First-principles data

HSE06 predicts that a freestanding sheet of WS2 (tungsten disulfide) has an EA of 3.5 eV.

PBEsol predicts that Ga5AlP3As3 (space group Cm, no. 8) has an E_f of -0.4 eV/atom.

PBEsol gives rhombohedral potassium niobate (space group R3m, no. 160) a calculated minimum direct band gap of 3.229 eV.

r2SCAN gives Sr3MnTa2O9 (space group P-3m1, no. 164) a maximum local spin moment of 4.480 μ_B.

PBEsol gives ordered CsTlBr1.5Cl1.5 (space group Fmm2, no. 42) (+1.6% uniaxial strain along [010]) a calculated minimum direct band gap of 1.140 eV.

rigid-ion Morse (force field) predicts that rock-salt calcium oxide (at 3 GPa) has a volume of 13 Å³/atom. In experiments on CaO (Fm-3m) at ambient pressure, the volume is 13.94 Å³/atom (298 K, diffraction).

PBEsol gives fluorite-type cobalt disilicide a C44 of 93.17 GPa, a Poisson's ratio (Hill) of 0.333, a longitudinal acoustic velocity (polycrystalline average) of 7.568 km s⁻¹, a transverse sound velocity v_t of the polycrystalline aggregate of 3.784 km s⁻¹ and a Debye temperature from elastic constants of 544.6 K. In experiments on it, the C44 is 84 GPa (single crystal, 298 K, ultrasonic) and the Debye temperature is 520 K (calorimetric, low-temperature specific heat).

PBE gives Nb3W3C5 (space group Cm) (+1.6% uniaxial strain along [100]) a maximum distance from W to its first-shell neighbors of 2.231 Å and an average transverse strain of -0.410 %.

TPSS gives TiAg3 (space group Pm-3m) an E_f of 0.2 eV/atom.

PET-OMat-S (machine-learned potential) gives CdCu3O4 (space group P3m1, no. 156) a C44 of 1.83 GPa and a Poisson's ratio (Hill) of 0.465.

PBE+U predicts that K2CdMnF6 (space group P4/mmm, no. 123) has a magnetization M of 0.0 μB/atom.

LDA gives As2InB3N6 (space group P3m1, no. 156) (at 8 GPa) a density of electronic states g(E) within roughly 0.4 eV on either side of the Fermi level of 0.248 states/eV per atom.